| crystal | symmetry | case | experiment | functional | remark | result |
|---|---|---|---|---|---|---|
| CrTl | Fd-3m, no. 227 | - | - | r2SCAN+rVV10 | - | density of states within about 0.2 eV of the Fermi level 0.457 states/eV per atom; mean Fermi velocity 7.706 10⁵ m/s; largest spin moment on one atom 4.223 μB |
| Ag2Al4PtRu | P4mm, no. 99 | - | - | vdW-DF-cx | doubtful: it includes the strain energy of another functional's geometry | energy of formation -0.43 eV per atom |
| LiHfRh4Zn2 | P4/mmm | - | - | r²SCAN | - | energy of formation -0.60 eV per atom |
| Nb2W2CN2 | Imm2 | - | - | r2SCAN+rVV10 | doubtful: it includes the strain energy of another functional's geometry | energy of formation -0.56 eV per atom |
| La2OsRhSi4 | Amm2 | +2% uniaxial strain along [100], other dimensions held | - | r²SCAN | - | density of states within about 0.2 eV of the Fermi level 0.416 states/eV per atom; energy relative to the unstrained cell 5.412 meV/atom; uniaxial stress, positive in tension 4.289 GPa |
| Au3In2Pd3 | Pmmm, no. 47 | [001] axis strained uniaxially by -1% | - | GGA-PBEsol | - | energy relative to the unstrained cell 0.354 meV/atom; uniaxial stress, positive in tension -0.651 GPa |
| AgAu8 | I4/mmm, no. 139 | [110] axis strained uniaxially by -1% | - | r²SCAN | - | volume 17.6 Å³ per atom |
| Al3Ca3NbO14Sn2 | P321, no. 150 | - | - | DFT-LDA | - | calculated band gap 3.00 eV |
| Mg2S4Sn | P-3m1, no. 164 | - | - | MACE-MPA-0 (machine-learned potential) | - | shear modulus (Hill average) 22.44 GPa; Young's modulus (Hill average) 58.28 GPa; elastic constant C11 69.46 GPa; elastic constant C12 33.30 GPa; elastic constant C13 28.67 GPa; elastic constant C33 123.7 GPa |
| LiO4Re | I41cd, no. 110 | - | - | HSE | doubtful | hole mass (harmonic mean over directions) 7.170 m_e |
| Ag2Ba3Bi4 | C2/m, no. 12 | - | - | HISS | - | volume 35.8 Å³ per atom |
| C6H12N2S4 | P-1, no. 2 | P = 4 GPa | - | MACE-MPA-0+D3(BJ) (machine-learned potential) | - | lowest optical phonon at the zone centre (negative if imaginary) 50.04 cm⁻¹ |
| alpha-cristobalite GeO2 | P41212 | +2.4% shear strain between [100] and [001] | unstrained GeO2 (rutile, P42/mnm): band gap 4.68 eV | DFT-LDA | - | calculated band gap 3.48 eV |
| Ge2LaPdPt | I-4m2, no. 119 | - | - | MACE-MPA-0 (machine-learned potential) | - | bulk modulus 98 GPa |
| Ga5As2Sb3 | I-4m2 | - | - | SCAN | - | calculated band gap 0.00 eV |
| Al2Ge2SeTe | P2/m, no. 10 | - | - | SG4 | - | hole mass (harmonic mean over directions) 0.296 m_e |
| ZrAgAl | P-62m | - | - | PET-OMAD-S (machine-learned potential) | - | shear modulus (Hill average) 52.05 GPa; Young's modulus (Hill average) 136.1 GPa; elastic constant C11 178.2 GPa; elastic constant C12 72.85 GPa; elastic constant C13 100.5 GPa; elastic constant C33 155.3 GPa |
| AlFe2Ta | P4/mmm, no. 123 | - | - | HSE | - | energy of formation 0.09 eV per atom |
| C6H10N22O4 | P-1, no. 2 | P = 1.5 GPa | C6H10N22O4 (P-1) at ambient pressure: volume 10.11 Å³/atom (173 K, diffraction) | HSE06+D3(BJ) | - | volume 9.2 Å³ per atom |
| BiO2SbSe | Cmmm, no. 65 | under biaxial strain of -2.25% in the (001) plane, other dimensions fixed | - | B3PW91 | - | calculated band gap 0.82 eV |
| Br | Cmce, no. 64 | - | density 4.05 g/cm³ (orthorhombic, 123 K), a = 6.726, b = 4.645, c = 8.702 Å (250 K, diffraction, on the paper's own axes) | rev-vdW-DF2 | - | density 4.399 g/cm³; mean distance to the nearest neighbour 2.419 Å; lattice constant a 6.801 Å; lattice constant b 4.132 Å; lattice constant c 8.586 Å; mean distance from the Br site to its first shell of neighbours 2.419 Å |
| At2CLa2 | P-3m1, no. 164 | - | - | OFR2 | doubtful: it includes the strain energy of another functional's geometry | energy of formation -1.05 eV per atom |
| GaNi8 | I4/mmm, no. 139 | - | - | GGA-PBEsol | - | density of states within about 0.2 eV of the Fermi level 1.390 states/eV per atom; spin polarisation near the Fermi level -58.62 %; shear modulus (Hill average) 95.10 GPa; Young's modulus (Hill average) 249.4 GPa; elastic constant C11 377.5 GPa; elastic constant C12 102.3 GPa |
| TaPd7 | I4/mmm | +1.5% biaxial strain in the (110) plane | - | r²SCAN | - | density of states within about 0.2 eV of the Fermi level 0.414 states/eV per atom; energy relative to the unstrained cell 7.199 meV/atom; mean in-plane stress, positive in tension 4.920 GPa |
| Fe2MnNi2Pt2 | C2/m, no. 12 | - | - | GGA-PBEsol | - | volume 12.4 Å³ per atom |
| CuK2Li2PdS4 | Cm, no. 8 | - | - | r²SCAN | - | calculated band gap 0.00 eV |
| Co2PdSe4 | P-1 | P-1 order | - | MACE-MPA-0 (machine-learned potential) | - | shear modulus (Hill average) 25.47 GPa; Young's modulus (Hill average) 68.19 GPa; highest zone-centre vibration of the computed cell 219.0 cm⁻¹; energy relative to the C2/m order 11.77 meV/atom; Poisson's ratio (Hill average) 0.339; longitudinal speed of sound in a polycrystal 3.832 km/s |
| IrLiSiTi | F-43m, no. 216 | - | - | TPSS | - | mean electron mass 0.71 electron masses |
| L21 FeGaNi2 | - | ↑↑↓↓ spin order | - | GGA-PBEsol | - | largest spin moment on one atom 2.704 μB |
| Cl3KZr | P63/mmc, no. 194 | - | - | SCAN | doubtful: it includes the strain energy of another functional's geometry | energy of formation -1.89 eV per atom |
| Co5Hf4Y | P4/mmm, no. 123 | - | - | PET-OMat-S (machine-learned potential) | - | volume 16.3 Å³ per atom |
| Cd3Zn3SSe5 | P3m1 | - | - | Stillinger-Weber (force field) | - | volume 24.6 Å³ per atom |